{"compound": "CsTlAg2Br3Cl", "space_group": "P1", "method": "r2SCAN+SOC", "mean atomic volume [Å³ per atom]": 34.9}
{"compound": "K3RbGe2As4", "space_group": "Cm", "method": "PET-MAD-S 1.6 (machine-learned potential)", "mean atomic volume [Å³ per atom]": 31.8}
{"compound": "Mg3RhGa2", "space_group": "Immm", "method": "HSEsol", "remark": "doubtful: it relaxed to a cell whose proportions differ from the given one's by over 8%", "mean atomic volume [Å³ per atom]": 17.6}
{"compound": "MgCd3SeTe3", "space_group": "Amm2", "method": "DFT (PBEsol)", "mean atomic volume [Å³ per atom]": 32.3}
{"compound": "BaRh2Zn", "space_group": "R-3m", "method": "DFT (r2SCAN)", "mean atomic volume [Å³ per atom]": 23.5}
{"compound": "BaSrAuBi", "space_group": "F-43m", "method": "PBEsol+D3(BJ)", "mean atomic volume [Å³ per atom]": 30.9}
{"compound": "KSe", "space_group": "Immm", "method": "DFT (LDA)", "remark": "doubtful: it relaxed to a cell whose proportions differ from the given one's by over 8%", "mean atomic volume [Å³ per atom]": 32.1}
{"compound": "zinc telluride (ZnTe)", "space_group": "P42/mnm", "method": "DFT (PBEsol)", "mean atomic volume [Å³ per atom]": 29.4, "expt.": "ZnTe (F-43m): volume = 28.22 Å³/atom (diffraction)"}
{"compound": "Cs2LaBiS4", "space_group": "P2/m", "method": "PBEsol+D3(BJ)", "mean atomic volume [Å³ per atom]": 29.4}
{"compound": "MgSeF", "space_group": "C2/m", "method": "SevenNet-0 (machine-learned potential)", "mean atomic volume [Å³ per atom]": 19.7}
{"compound": "CuAu-ordered InGaP2", "space_group": "P-4m2", "system": "-0.5% uniaxial strain parallel to [001]", "method": "rVV10", "mean atomic volume [Å³ per atom]": 23.8}
{"compound": "magnesium hexafluorotitanate (MgTiF6)", "space_group": "Fm-3m", "method": "DFT (PBEsol)", "mean atomic volume [Å³ per atom]": 14.3}